According to r²SCAN, Co3Pt2Si10 (space group I4/mmm) (-1% biaxial strain in the (100) plane) has a DOS near E_F (about ±0.4 eV) of 0.212 states/eV per atom, an energy difference ΔE with respect to the unstrained lattice of 2.909 meV per atom and a direction-averaged in-plane stress σ_ip (positive for tension) of -3.300 GPa.

According to PET-MAD-S 1.6 (machine-learned potential), MgScTe₂I (space group No. 119) has a cell volume per atom of 35.0 Å³/atom.

Measurements on unstrained ZrO2 (tetragonal, P42/nmc) find a band gap of 5.8 eV. At the GW (G0W0 from PBE) level, zirconia (space group No. 137) (+3% uniaxial strain along [110], other dimensions held) shows a calculated bandgap of 5.19 eV.

At the GGA-PBE level, inverse spinel cadmium stannate (space group No. 74) shows a heat of formation of -1.32 eV/atom.

At the rev-vdW-DF2 level, ordered W₀.₂₅Mo₀.₇₅Se₀.₅Te₁.₅ (space group No. 156) (-3% uniaxial strain along [1-100]) shows a mean strain normal to the load axis of 0.646 %.

According to r²SCAN, TaMnB₂ (space group No. 38) has a DOS near E_F (about ±0.2 eV) of 0.256 states/eV per atom, a mean Fermi speed of 4.115 10⁵ m/s, a spin polarization around the Fermi energy of 15.88 % and a largest on-site spin moment of 2.390 Bohr magnetons.

According to GGA-PBEsol, IrCu₂ (space group No. 139) (-1.5% biaxial strain in the (110) plane, other dimensions held) has an average nearest-neighbor distance ⟨d_NN⟩ of 2.502 Å, a minimum first-shell distance around Cu of 2.464 Å and a longest Cu bond length in the first coordination shell of 2.614 Å.

At the MACE-MPA-0 (machine-learned potential) level, ordered MgTe₀.₂₅Se₀.₇₅ (space group No. 160) shows a heat of formation of -1.16 eV/atom.

According to GGA-PBEsol, a sheet of InSbTe₃ has a calculated bandgap of 0.27 eV.

According to GGA-PBE, PtNi₃Si₄ (space group No. 26) (+3% biaxial strain in the (001) plane, other dimensions held) has an average nearest-neighbor distance ⟨d_NN⟩ of 2.355 Å, a minimum first-shell distance around Pt of 2.412 Å and a longest Pt bond length in the first coordination shell of 2.908 Å.

At the optB88-vdW level, boron nitride (space group No. 187) (+1% biaxial strain in the (0001) plane) shows a lowest zone-centre optic mode frequency (negative when imaginary) of 53.21 cm⁻¹.

According to revPBE, GeSn₂N₄ (space group No. 122) has a calculated bandgap of 0.37 eV.

According to GGA-PBE, LaYSc2O6 (space group P-3m1) (-1.5% biaxial strain in the (0001) plane, other dimensions held) has an energy difference ΔE with respect to the unstrained lattice of 7.524 meV per atom and a direction-averaged in-plane stress σ_ip (positive for tension) of -5.508 GPa.

According to GGA-PBE, MgV₆Ge₆ (space group No. 191) has a largest on-site spin moment of 0.000 Bohr magnetons.

In the lab, unstrained TaNO (P21/c) shows a smallest direct gap of 2.67 eV (powder, optical). At the HSE06@PBE level, beta-TaNO (space group P21/c) (-4.5% biaxial strain in the (001) plane) shows a calculated lowest direct bandgap of 2.912 eV.

At the PBEsol+D3(BJ) level, zinc-blende cadmium sulfide (+1.5% uniaxial strain along [001]) shows an energy difference ΔE with respect to the unstrained lattice of 0.445 meV per atom and a uniaxial stress σ (positive in tension) of 0.412 GPa.